PET-OMAD-S (machine-learned potential) gives In3Al3As5Sb [Cm, #8] a formation energy per atom of -0.26 eV per atom. DFT-PBEsol gives NaIH6 [R-3m] a harmonic average of the effective mass of holes over crystal directions of 0.510 m_0. DFT-r2SCAN gives Ba3SrTa2O9 [P63/m, #176] an a-axis lattice constant of 6.084 angstrom, a unit cell dimension c of 15.46 angstrom, a mass density of 6.737 g/cc, a nearest-neighbor distance averaged over all atoms of 2.142 angstrom and an average distance d_avg from Ba to the 6 nearest atoms of 2.809 angstrom. Measurements on Ba3SrTa2O9 (P63/m) find a = 6.078, c = 15.336 Å (diffraction). DFT-HSE06 gives TaNbMo2P4 [Amm2, #38] a calculated energy gap of 0.00 eV. PET-MAD-S 1.6+D3(BJ) (machine-learned potential) gives Cd5HgSe2Te4 [C2] a formation energy per atom of -0.53 eV per atom. DFT-r2SCAN gives K2CdBr2Cl2 [C2/m] (-1.5% biaxial strain in the (001) plane) a frequency of the lowest Γ-point optical mode (negative values denote imaginary frequencies) of 54.62 cm^-1. DFT-HSE06 gives Ti4Pt4Ge3Si [Pmm2] a calculated energy gap of 1.67 eV. DFT-PBEsol predicts that InGa3AlN5 [R3m, #160] has a calculated minimum direct band gap of 0.757 eV. DFT-r2SCAN predicts that Cs3RbBr4 [Cmmm, #65] (uniaxial strain ∥ [001]: +3%) has a calculated minimum direct band gap of 4.818 eV. LAK predicts that PbZnTe2 [P-4m2] (on the lattice of HgZnTe2) has a calculated energy gap of 0.29 eV. DFT-PBEsol predicts that Mg4ZnCdS6 [C2/m, #12] (under an applied pressure of 15 GPa) has a total (electronic + ionic) dielectric constant of 13.7. DFT-r2SCAN predicts that CuSc4AlTe8 [P-42m, #111] has a cell volume per atom of 35.5 Å^3/atom. PET-OMat-S (machine-learned potential) gives beta-tin Ge a maximum zone-centre vibrational frequency of the computational cell of 179.2 cm^-1. HSE06+D3(BJ) predicts that NbBrCl [P3m1, #156] (remark: doubtful: the cells may be in different spin or electronic states, so their differences needn't come from the stated change) has a calculated energy gap of 0.00 eV. r²SCAN+rVV10 gives Mn2Fe2HfZrSi4 [C222, #21] (sheared by +5.4% between the [010] and [001] axes) a magnetic moment per atom of 0.97 μB/atom. HSE12 predicts that CuMoO4-III [P-1, #2] ((010) biaxial strain, ε = -4.5%) (remark: not the ground state) has a magnetic moment per atom of 0.17 μB/atom. DFT-r2SCAN predicts that NaScW2O8 [I-4, #82] has a cell volume per atom of 11.6 Å^3/atom. DFT (LDA) gives SnSiGe2 [Pmn21, #31] a cell volume per atom of 23.8 Å^3/atom. PBEsol+D3(BJ)+SOC gives SrLu2S2H4 [I4/mmm, #139] a frequency of the lowest Γ-point optical mode (negative values denote imaginary frequencies) of 73.41 cm^-1. WC predicts that Hg2STe [P3m1, #156] has a cell volume per atom of 30.1 Å^3/atom. r²SCAN+SOC predicts that MgZnGeS4 [I-4, #82] (+2.4% axial strain along [110] at fixed cross-section) has an energy difference ΔE with respect to the unstrained lattice of 3.241 meV atom⁻¹ and a σ (uniaxial, tension positive) of 1.942 GPa. DFT-r2SCAN predicts that CoBi2O6 [P-31m, #162] (remark: doubtful: two programs disagree under PBEsol) has a magnetic moment per atom of 0.34 μB/atom. DFT-HSE06 predicts that AgAlTe2 [Pmn21, #31] ((100) biaxial strain, ε = -1.6%) has a cell volume per atom of 30.6 Å^3/atom. As measured, unstrained AgAlTe2 (I-42d) has a volume of 29.31 Å³/atom (diffraction). DFT-PBEsol gives Li4Rh4PbSi3 [I4mm] a frequency of the lowest Γ-point optical mode (negative values denote imaginary frequencies) of 71.42 cm^-1.